DFT results

According to DFT-PBE, the (112̄0) surface plane of trigonal Ga₂AlP₃ (space group P3m1, no. 156) (3.9-Å-thick slab) has an E_vac − E_VBM of 5.74 eV. According to DFT (LDA), a sheet of ZrNBr (space group R-3m) (2 layers) has an E_vac − E_VBM of 6.42 eV. At the vdW-DF-cx level, a two-dimensional structure of rhombohedral SnBiSbSe₄ (space group R3m, no. 160) (2L) (remark: doubtful) shows an E_vac − E_VBM of 5.52 eV. According to DFT (LDA), a two-dimensional structure of 2H beta-GaSe (3L) has an E_vac − E_VBM of 5.54 eV. Measurements on GaSe (P-6m2) find an ionisation energy of 5.4 eV (ultraviolet photoemission in ultrahigh vacuum). According to BLYP, the (010) surface plane of ferroelectric NaNO₂ (10.8-Å-thick slab) has an E_vac − E_VBM of 5.91 eV. At the HSE06@PBE level, the (0001) surface plane of trigonal SnO₂ (space group P3₂21, no. 154) (8.5-Å-thick slab) shows an E_vac − E_VBM of 8.91 eV. In experiments on SnO2 (P42/mnm), the ionisation energy is 8.6 eV. According to HSE06@PBE, a two-dimensional structure of SnPb₃Te₂Se₂ (remark: doubtful) has an E_vac − E_VBM of 4.28 eV. According to DFT-PBE, the (100) surface plane of monoclinic PbSbS₂Br (space group C2/m, no. 12) (6.8-Å-thick slab) has an E_vac − E_VBM of 5.13 eV.